Simulation summary

## V₃Mo₃Ge₂ (R32, #155)
r2SCAN results
a-axis length: 6.833 Å
unit-cell parameter c: 8.354 Å
mass per unit volume: 8.640 g/cm^3
average nearest-neighbour interatomic distance: 2.475 Å

## MgCd₂HgTe₄ (Pm, #6), at 4 GPa
HSE06 results
a-axis length: 7.749 Å
cell length b: 4.515 Å
unit-cell parameter c: 7.770 Å
mass per unit volume: 6.207 g/cm^3
average nearest-neighbour interatomic distance: 2.739 Å
min. Hg–1NN distance: 2.765 Å

## In₂P₂S₂Te₅Se (P1, #1)
r2SCAN results
a-axis length: 6.650 Å
cell length b: 6.794 Å
mass per unit volume: 4.531 g/cm^3
average nearest-neighbour interatomic distance: 2.329 Å
min. S–1NN distance: 2.049 Å
longest S–X distance (X = first-shell neighbor): 2.051 Å

## TiNiGe (Pnma, #62)
r2SCAN results
a-axis length: 6.229 Å
cell length b: 3.724 Å
unit-cell parameter c: 7.092 Å
mass per unit volume: 7.235 g/cm^3
average nearest-neighbour interatomic distance: 2.436 Å
min. Ge–1NN distance: 2.353 Å
measured: a = 6.244, b = 3.747, c = 7.147 Å (powder, experimental cell quoted from ICSD 53862, on the paper's own axes), density = 7.11 g/cm³ (NiTiSi type, 293 K, X-ray density, X-ray diffraction)

## Ti₂CuGe (P4/mmm, #123)
r2SCAN results
a-axis length: 3.939 Å
unit-cell parameter c: 3.786 Å
mass per unit volume: 6.555 g/cm^3
average nearest-neighbour interatomic distance: 2.732 Å

## HfZrPt₂Ga₄ (Amm2, #38), at 8 GPa
r2SCAN results
a-axis length: 6.278 Å
cell length b: 4.183 Å
unit-cell parameter c: 9.702 Å
mass per unit volume: 12.24 g/cm^3
average nearest-neighbour interatomic distance: 2.555 Å
min. Zr–1NN distance: 2.779 Å

## Sc₄Zn₃CdSn₄ (Imm2, #44)
r2SCAN results
a-axis length: 4.622 Å
cell length b: 13.14 Å
unit-cell parameter c: 8.094 Å
mass per unit volume: 6.508 g/cm^3
average nearest-neighbour interatomic distance: 2.799 Å

## LiIrS2 (P-3m1)
r2SCAN results
a-axis length: 3.619 Å
unit-cell parameter c: 5.594 Å
mass per unit volume: 6.892 g/cm^3
average nearest-neighbour interatomic distance: 2.461 Å

## α-O, at 4.5 GPa
rVV10 results
a-axis length: 3.760 Å
cell length b: 4.752 Å
unit-cell parameter c: 3.026 Å
mass per unit volume: 2.113 g/cm^3
measured: O2 (α, C2/m) at ambient pressure: density = 1538 kg/m³

## RbK₂NaBr₄ (P2/m, #10)
r2SCAN results
a-axis length: 8.005 Å
cell length b: 4.628 Å
unit-cell parameter c: 8.055 Å
mass per unit volume: 2.985 g/cm^3
average nearest-neighbour interatomic distance: 3.215 Å
lattice angle β of the conventional cell: 109.3 degrees

## Mo₂IrRh (I4/mmm, #139)
r2SCAN results
a-axis length: 3.878 Å
unit-cell parameter c: 7.774 Å
mass per unit volume: 13.83 g/cm^3
average nearest-neighbour interatomic distance: 2.742 Å

## SiGe (Fmmm, #69), at 1 GPa
r2SCAN results
a-axis length: 3.902 Å
cell length b: 9.451 Å
unit-cell parameter c: 9.668 Å
mass per unit volume: 3.753 g/cm^3
average nearest-neighbour interatomic distance: 2.380 Å
min. Ge–1NN distance: 2.416 Å

## InAl₃Sb₄ (Pmm2, #25), -1.6% uniaxial strain parallel to [100]
r2SCAN results
a-axis length: 4.361 Å
cell length b: 8.874 Å
unit-cell parameter c: 6.307 Å
mass per unit volume: 4.645 g/cm^3
average nearest-neighbour interatomic distance: 2.686 Å
min. Al–1NN distance: 2.666 Å

## HgZn₃S₄ (P4̄3m, #215)
r2SCAN results
a-axis length: 5.520 Å
mass per unit volume: 5.182 g/cm^3
average nearest-neighbour interatomic distance: 2.371 Å

## Al5P4As (I-4)
r2SCAN results
a-axis length: 8.714 Å
unit-cell parameter c: 5.512 Å
mass per unit volume: 2.648 g/cm^3
average nearest-neighbour interatomic distance: 2.378 Å
min. As–1NN distance: 2.443 Å
longest As–X distance (X = first-shell neighbor): 2.443 Å

## Au₄AgIn (C2/m, #12), -0.8% uniaxial strain parallel to [001]
r2SCAN results
a-axis length: 4.997 Å
cell length b: 9.093 Å
unit-cell parameter c: 4.950 Å
mass per unit volume: 15.49 g/cm^3
average nearest-neighbour interatomic distance: 2.896 Å
min. Ag–1NN distance: 2.894 Å